Calculated properties

* Lu2Ge2O7 (P41212): r2SCAN shear modulus 69 GPa, Young's modulus (Y) 180 GPa
* trigonal Ir₅Al₄Si₂ (P3̄m1, No. 164): r2SCAN shear modulus 108 GPa, Young's modulus (Y) 280 GPa
* tetragonal ordered Mg₁.₅Hg₀.₅Pt₃Ga (P4/mmm, No. 123): r2SCAN shear modulus 64 GPa, Young's modulus (Y) 169 GPa
* ZrNb7In20 (Pmm2): r2SCAN shear modulus 60 GPa, Young's modulus (Y) 149 GPa
* orthorhombic Pd₁₉Tl₅ (Pmm2, No. 25): r2SCAN shear modulus 37 GPa, Young's modulus (Y) 103 GPa
* cubic perovskite SrMnO₃: r2SCAN+U shear modulus 129 GPa, Young's modulus (Y) 314 GPa
* γ-Fe2SiO4 (Fd-3m): r2SCAN+U shear modulus 70 GPa, Young's modulus (Y) 187 GPa; vs experimental value: shear modulus = 73.6 GPa (ultrasonic interferometry); Fe2SiO4 (Pnma): Young's modulus = 141 GPa (296 K, from the bulk modulus and Poisson's ratio measured by Chung)
* rhombohedral TlLuZr₂O₆ (R3̄, No. 148): r2SCAN shear modulus 29 GPa, Young's modulus (Y) 76 GPa
* Cs8Sn7TeI8O48 (C2): r2SCAN shear modulus 20 GPa, Young's modulus (Y) 53 GPa
* RbSr3AsI4 (P21/m): r2SCAN shear modulus 8 GPa, Young's modulus (Y) 19 GPa
* IrBi2 (P21/c): r2SCAN shear modulus 56 GPa, Young's modulus (Y) 141 GPa
* CuMo3Te6 (P3m1): r2SCAN+rVV10 shear modulus 24 GPa, Young's modulus (Y) 59 GPa
* L12 MnPt3 (Pm-3m): r2SCAN shear modulus 94 GPa, Young's modulus (Y) 247 GPa
* tetragonal Ti₂GaGe (P4/mmm, No. 123): LDA shear modulus 57 GPa, Young's modulus (Y) 151 GPa
* tetragonal Mo₅SiB₂ (I4/mcm, No. 140): r2SCAN shear modulus 155 GPa, Young's modulus (Y) 393 GPa; vs experimental value: shear modulus = 151 GPa (single crystal, isotropic average of single-crystal elastic constants), Young's modulus = 390.3 GPa (nanoindentation)
* tetragonal AgCdAsS₃ (P4₃22, No. 95): r2SCAN shear modulus 16 GPa, Young's modulus (Y) 42 GPa
* tetragonal TiClF₃ (I4₁/a, No. 88): r2SCAN shear modulus 3 GPa, Young's modulus (Y) 9 GPa
* tetragonal La₂Zr₂O₅S₂ (I4/mmm, No. 139): r2SCAN shear modulus 53 GPa, Young's modulus (Y) 139 GPa
* orthorhombic Mn₂CoSn (Imm2, No. 44): r2SCAN shear modulus 42 GPa, Young's modulus (Y) 111 GPa
* monoclinic Cs₂K₅Mo₃O₁₃ (P2/c, No. 13): r2SCAN+U shear modulus 8 GPa, Young's modulus (Y) 22 GPa
* Mo6RhGa (Pm-3): r2SCAN shear modulus 114 GPa, Young's modulus (Y) 299 GPa
* tetragonal LiMgNi₃Al₂ (I4mm, No. 107): r2SCAN shear modulus 34 GPa, Young's modulus (Y) 86 GPa
* tetragonal Cs₂Zn₅Te₆ (P4̄m2, No. 115): r2SCAN+rVV10 shear modulus 19 GPa, Young's modulus (Y) 48 GPa
* monoclinic Y₂HfMo₂Ge₄ (P2₁/c, No. 14): r2SCAN shear modulus 93 GPa, Young's modulus (Y) 229 GPa
* monoclinic Y₃NTe₃ (P2₁/c, No. 14): r2SCAN+rVV10 shear modulus 24 GPa, Young's modulus (Y) 62 GPa
* Co2SeS3 (Pm): r2SCAN shear modulus 56 GPa, Young's modulus (Y) 145 GPa
* orthorhombic AgTe₅ (Cmcm, No. 63): r2SCAN+D4 shear modulus 12 GPa, Young's modulus (Y) 34 GPa
* rhombohedral ScRhZrRuTe₂ (R3m, No. 160): r2SCAN shear modulus 59 GPa, Young's modulus (Y) 154 GPa
* orthorhombic Os₃Ir (Pmmn, No. 59): r2SCAN shear modulus 249 GPa, Young's modulus (Y) 624 GPa
* hexagonal Dy₅Si₃O₁₂N (P6₃/m, No. 176): PBEsol shear modulus 57 GPa, Young's modulus (Y) 148 GPa
* triclinic PbCu₆MnW₈O₃₂ (P1, No. 1): r2SCAN+U shear modulus 49 GPa, Young's modulus (Y) 129 GPa
* monoclinic NiTiF₈ (C2/c, No. 15): r2SCAN+rVV10 shear modulus 20 GPa, Young's modulus (Y) 50 GPa